At the PBEsol level, Y3TaN4 (Cmmm) shows a density of states within about 0.2 eV of the Fermi energy of 0.218 states/eV per atom, a polycrystalline shear modulus in the Voigt-Reuss-Hill approximation of 151.7 GPa, a Young's modulus (Voigt–Reuss–Hill average) of 367.6 GPa, a Poisson's ratio (Hill) of 0.212, a polycrystalline longitudinal sound velocity of 7.165 km/s and an isotropic aggregate V_S of 4.332 km/s.
At the MN15-L level, TaRu2Sb (P4/mmm) shows a density of states within about 0.2 eV of the Fermi energy of 0.866 states/eV per atom and a Fermi velocity averaged over the Fermi surface of 3.809 10⁵ m/s.
According to HSE06, In2NSb (R3m) has a density of states within about 0.2 eV of the Fermi energy of 0.359 states/eV per atom.
According to BLYP, TaNbWMo3 (Pm) has a density of states within about 0.2 eV of the Fermi energy of 0.532 states/eV per atom.
According to LDA, D019 Fe3Ga (uniaxially strained by +1.6% along [0001]) has a density of states within about 0.2 eV of the Fermi energy of 1.079 states/eV per atom, a spin polarization near the Fermi level of 15.83 %, a highest spin moment of any atom of 1.771 μ_B, an elastic strain energy of 2.592 meV atom⁻¹ and a stress along the uniaxial loading direction (positive for tension) of 5.008 GPa. In experiments on unstrained Fe3Ga (Fm-3m), the ordered moment is 2.5 μB (for Fe).
According to r2SCAN, MgZr3 (I4/mmm) (remark: doubtful: the average over energy may be far from the value at the Fermi level itself, and can even change the other way) has a density of states within about 0.2 eV of the Fermi energy of 0.776 states/eV per atom.
At the TM level, Co2Si2Ge (P-3m1) shows a density of states within about 0.2 eV of the Fermi energy of 0.342 states/eV per atom.
At the HSE06 level, YMg2Si2 (C2/m) shows a density of states within about 0.2 eV of the Fermi energy of 0.343 states/eV per atom.
At the SCAN level, FeRu3Al4 (P4/mmm) shows a density of states within about 0.2 eV of the Fermi energy of 0.541 states/eV per atom, a spin polarization near the Fermi level of -8.44 % and a highest spin moment of any atom of 2.287 μ_B.
At the r2SCAN+SOC level, ordered Hf0.5Zr0.5PS (Imm2) shows a density of states within about 0.2 eV of the Fermi energy of 0.157 states/eV per atom.
According to LAK, GaSnSb (P-3m1) has a density of states within about 0.2 eV of the Fermi energy of 0.016 states/eV per atom.
According to SCAN, HfZrMoCo (P4mm) (using the HfZrMoRh cell parameters) has a density of states within about 0.2 eV of the Fermi energy of 0.901 states/eV per atom, a Fermi velocity averaged over the Fermi surface of 3.758 10⁵ m/s, a spin polarization near the Fermi level of -0.72 % and a highest spin moment of any atom of 1.393 μ_B.
According to MS-PBEl, TiNb2RuN2 (Imm2) (using the TiMo2RuN2 cell parameters) has a density of states within about 0.2 eV of the Fermi energy of 0.436 states/eV per atom.
At the r2SCAN level, Zr2Mo3Al (R-3m) shows a density of states within about 0.2 eV of the Fermi energy of 0.873 states/eV per atom, a free-carrier plasma energy averaged over all directions of 5.070 eV, a bare in-plane plasma frequency ω_p,ab of 5.541 eV, a c-axis unscreened plasma energy of 3.966 eV, a basal-plane ρλ of 7.895 10⁻¹⁶ Ω m² and a (ρλ)_c of 14.88 10⁻¹⁶ Ω m².
At the r2SCAN level, AgBPbO4 (I-4) (using the AgBGeO4 cell parameters) shows a density of states within about 0.2 eV of the Fermi energy of 0.205 states/eV per atom.
According to HSE06, TaSc2Ru3 (P4/mmm) (using the TaTi2Ru3 cell parameters) has a density of states within about 0.2 eV of the Fermi energy of 0.225 states/eV per atom.
At the HSE06 level, Ag4NiAu (P4/mmm) (using the Rh4NiAu cell parameters) shows a density of states within about 0.2 eV of the Fermi energy of 0.253 states/eV per atom.
At the r2SCAN level, TaNb4Mo (Cmmm) (+1% uniaxial strain along [100]) shows a density of states within about 0.2 eV of the Fermi energy of 1.166 states/eV per atom, an elastic strain energy of 1.042 meV atom⁻¹ and a stress along the uniaxial loading direction (positive for tension) of 1.794 GPa.
According to PBEsol+SOC, Ca2CrO4 (I4/mmm) has a density of states within about 0.2 eV of the Fermi energy of 0.333 states/eV per atom, a highest spin moment of any atom of 1.653 μ_B and a max. abs. orbital moment on a single atom of 0.029 μ_B.
At the vdW-DF3-opt2 level, Co2NbSi2 (I4/mmm) shows a density of states within about 0.2 eV of the Fermi energy of 0.516 states/eV per atom.
At the HSE06 level, YCuAg (C2/m) shows a density of states within about 0.2 eV of the Fermi energy of 0.399 states/eV per atom.
At the HISS level, LaRh2Si2N (I4/mmm) ((100) biaxial strain, ε_∥ = +4.5%, ε_⊥ = 0) shows a density of states within about 0.2 eV of the Fermi energy of 0.271 states/eV per atom, an elastic strain energy of 79.71 meV atom⁻¹ and a ⟨σ_∥⟩ (tension positive) of 16.47 GPa.
At the r2SCAN level, LuAs2P (Pm) (on the lattice of LaAs2P) shows a density of states within about 0.2 eV of the Fermi energy of 0.048 states/eV per atom.
According to r2SCAN, BaAuZn2Si (I4mm) has a density of states within about 0.2 eV of the Fermi energy of 0.346 states/eV per atom, a free-carrier plasma energy averaged over all directions of 5.119 eV, a bare in-plane plasma frequency ω_p,ab of 4.931 eV, a c-axis unscreened plasma energy of 5.476 eV, an orientationally averaged ρλ figure of merit of 15.10 10⁻¹⁶ Ω m² and a basal-plane ρλ of 14.71 10⁻¹⁶ Ω m².